delta-TiH2 (Fm-3m) by PBE → mean atomic volume 7 Å3/atom [lab value: volume = 7.25 Å³/atom (diffraction)]
IrO2 (P42/mnm) by PBEsol → (ρλ)_c 15.62 10⁻¹⁶ Ω m²
ordered ZnS0.5Te0.5 (#115), +1.5% biaxial strain in the (001) plane by LAK → total energy per atom referenced to zero strain 3.292 meV atom⁻¹, average in-plane stress (tensile positive) 1.579 GPa
8H-silicon carbide, started as P63mc (form 2) by Tersoff (force field) → E − E(P63mc, form 1) 0.00 meV atom⁻¹
aluminum antimonide (AlSb) by PBEsol+D3(BJ) → mean atomic volume 29 Å3/atom [lab value: volume = 28.86 Å³/atom (diffraction)]
ordered Hf0.5Zr0.5NbN2 (#187), on the lattice of HfTaNb2N4 by PBE → computed energy gap 0.0 eV
CaAl2Si2-type As2BaMg2 (#164) by PBEsol → cell parameter a 4.464 angstrom, c lattice constant 7.654 angstrom, mass per unit volume 4.221 g/cc, mean NN distance 2.823 angstrom
HI3K4 (#221) by PBEsol → ΔE_f -1.2 eV/atom
Al3CoCu (#156) by PBEsol → lowest ω_opt(Γ) (< 0 if imaginary) 182.8 cm-1, 300 K lattice-scattering resistivity in the basal plane 5.766 micro-ohm cm, c-axis resistivity due to electron-phonon scattering at room temperature 9.325 micro-ohm cm, EPC constant λ 0.134, electronic mean free path at room temperature 25.25 nm
Al4PAsSb2 (I-42m) by WC → computed energy gap 0.6 eV
hcp Li (P63/mmc) by PBE → mean atomic volume 20 Å3/atom [lab value: volume = 21.34 Å³/atom (78 K, diffraction)]
As2BGa (#115) by LDA (remark: doubtful: the cell and its end members may not have kept one structure) → alloy formation enthalpy from the F-43m parent compounds GaAs and BAs 190.7 meV atom⁻¹